* tetragonal Re₂Cr₂Sr₃O₁₂ (space group P-4m2): r2SCAN maximum local magnetic moment 2.14 μB, volume magnetization μ0M 0.20 T, abs((N_↑ − N_↓)/(N_↑ + N_↓)) at EF 100 %, energy gain of the FM state over the most stable alternative spin configuration 32 meV per magnetic atom
* tetragonal Al₉Sc₂Li (space group P4/mmm): PBE formation energy from the elements -0.33 eV/atom
* VMn2Co3As3 (space group Amm2): r2SCAN theoretical density 7.83 g cm⁻³, energy relative to the most stable decomposition products 49 meV atom⁻¹, E_coh 4.09 eV/atom, density of states at the Fermi energy 0.42 per eV per atom
* triclinic V₂NiTe₂O₁₀ (space group P-1): r²SCAN+U maximum local magnetic moment 1.69 μB, volume magnetization μ0M 0.00 T, energy gain of the FM state over the most stable alternative spin configuration -3 meV per magnetic atom
* BaRuGe4 (space group I4/mcm): r2SCAN theoretical density 6.34 g cm⁻³, energy relative to the most stable decomposition products 133 meV atom⁻¹, E_coh 4.29 eV/atom, density of states at the Fermi energy 0.18 per eV per atom
* monoclinic BeYLaO₄ (space group P2₁/c): r2SCAN average volume per atom 11.7 Å^3/atom
* monoclinic TiICl₂ (space group C2/m), bands: r2scan, kelvin: 600: r²SCAN+DMFT on the frontier bands at 600 K z component of the instantaneous local moment in frontier-band DMFT 1 μB
* U2O2Cl5 (space group Cmcm): r2SCAN formation energy from the elements -2.59 eV/atom [measured: U2O2Cl5 (phase not stated): formation enthalpy = -2197.4 kJ/mol, or -2.5305 eV/atom (single crystal, 298.15 K, solution calorimetry)]
* triclinic C₆H₄Cl (space group P-1): a learned potential, on a structure that the potential relaxed and DFT didn't volume after relaxation with a machine-learning interatomic potential instead of DFT 10.58 Å^3/atom, ΔEf with both energy and relaxation from an ML potential instead of DFT 0.052 eV/atom, machine-learned force field energy above the hull of competing phases (MLFF-optimised geometry, not optimised by DFT) 253 meV atom⁻¹ [measured: volume = 10.75 Å³/atom (125 K, diffraction)]
* Sr2NbMoO6 (space group P-1): r2SCAN theoretical density 5.89 g cm⁻³, E_coh 6.19 eV/atom
* tetragonal V₂SrSb₂ (space group I4/mmm): r2SCAN net magnetization 0.00 μ_B/atom
* Na4P2Se6 (space group Cmce): the Wannier-Mott model (on r²SCAN's masses and permittivity) (remark: by the Wannier-Mott model) theoretical excitonic binding energy entering the optical bandgap 0.20 eV